Simulation summary

* tetragonal Ta₂O₅ (I4/mmm): HSE06@PBE calculated direct band gap 3.441 eV [observed: Ta2O5 (Amm2): band gap = 4.0 eV (powder, diffuse reflectance)]
* tetragonal Ge₂SnTiO₆ (P4/mmm): revTPSS calculated direct band gap 1.914 eV
* tetragonal Rb₂FBr (P4/mbm), at 2 GPa: HSE06@PBE calculated direct band gap 5.114 eV
* GeSb₂S₂Te₂, freestanding sheet, under an in-plane biaxial strain of +0.8%: LDA calculated direct band gap 0.849 eV
* w-AlN, under biaxial strain of +3.6% in the (0001) plane: GW (G₀W₀@PBE) calculated direct band gap 5.015 eV [observed: unstrained AlN (wurtzite, P63mc): band gap = 6.2 eV (300 K, direct)]
* orthorhombic CuAlO₂ (Pna2₁): HSE06 calculated direct band gap 2.147 eV
* Bi3SbSeTe5 (Cm): r2SCAN calculated direct band gap 0.717 eV
* hexagonal MoN₂ (P6₃/mmc): AM05 calculated direct band gap 1.339 eV
* monoclinic YSc₂In₂N₅ (Cm), under biaxial strain of -2% in the (001) plane: PBE calculated direct band gap 1.419 eV
* h-ScN: HSE03 calculated direct band gap 2.051 eV [observed: ScN (rock-salt, Fm-3m): smallest direct gap = 2.1 eV]
* α-CsPbI₃, at 2 GPa: HSE06@PBE calculated direct band gap 1.365 eV
* tetragonal CsPbBr₂I (P4/mmm), +1.6% uniaxial strain parallel to [110]: PBEsol calculated direct band gap 1.276 eV
* tetragonal LuBiAl₂O₆ (P4/mmm), at 10 GPa: revPBE calculated direct band gap 3.210 eV
* tetragonal SrMg₂N₂ (P4mm), -1.5% uniaxial strain parallel to [100]: LDA calculated direct band gap 1.405 eV
* trigonal Cd₄HgS₅ (P3m1), +1.6% uniaxial strain parallel to [0001]: PBEsol calculated direct band gap 0.450 eV
* ZnCdSn2O6 (R3): AM05 calculated direct band gap 1.105 eV
* orthorhombic Na₂SiO₃ (Cmc2₁): HSE03 calculated direct band gap 5.540 eV
* InGa3Al2N6 (Cm), +2% uniaxial strain along [010]: HSE06@PBE calculated direct band gap 3.012 eV
* SnGeSeTe (R3m), +1.5% biaxial strain in the (0001) plane: B3LYP (remark: doubtful: the step to a band edge, which was taken from another method's bands, may not hold here) calculated direct band gap 0.893 eV
* hexagonal CaSrPt₂O₆ (P6̄m2): HSE06@PBE calculated direct band gap 3.597 eV
* rhombohedral CuGaSTe (R3m), +2% uniaxial strain parallel to [0001]: HSE06 (remark: doubtful: the step to a band edge, which was taken from another method's bands, may not hold here) calculated direct band gap 1.467 eV
* tetragonal Pb₂TiSiO₆ (P4/mmm), at 5 GPa: WC calculated direct band gap 1.465 eV
* In₂PBr, freestanding sheet: HSE06@PBE calculated direct band gap 1.448 eV
* rhombohedral LiBiO₃ (R3̄c), lattice parameters set to LiNbO₃ values: HSE06@PBE calculated direct band gap 2.346 eV [observed: unstrained LiBiO3 (Pccn): optical gap = 1.8 eV (diffuse reflectance)]